Computed values

coloradoite (mercuric telluride) by r2SCAN+D3(BJ)+SOC → mean atomic volume 34.5 Å³/atom; vs measured: volume = 33.85 Å³/atom (diffraction)
CaPb2Br5Cl (space group Cm) by r²SCAN → mean atomic volume 33.6 Å³/atom
YAgSn2S4 (space group No. 10) by TM → mean atomic volume 22.6 Å³/atom
cubic indium(III) nitride by GFN1-xTB (tight binding) → mean atomic volume 17.4 Å³/atom; vs measured: InN (P63mc): volume = 15.39 Å³/atom (diffraction)